At the HSEsol level, Al2 Ge3 Zr5 in R-3m shows a calculated energy band gap of 0.00 eV.
At the r²SCAN level, Fe6 Ga1 Si1 in P-6m2 shows a total magnetic moment per atom of 1.84 μB per atom.
At the SCAN level, D023 MnPd3 in I4/mmm shows an electronic DOS in a window of about ±0.2 eV centered on the Fermi energy of 0.657 states/eV per atom, a degree of spin polarisation around E_F of -39.37 % and a highest spin moment of any atom of 4.180 μB. When it is measured, the ordered moment is 4 μB (for Mn, give or take 0.2, by neutron diffraction, on a polycrystal).
At the r²SCAN level, VCrIr6 in P4/mmm shows a total magnetic moment per atom of 0.22 μB per atom.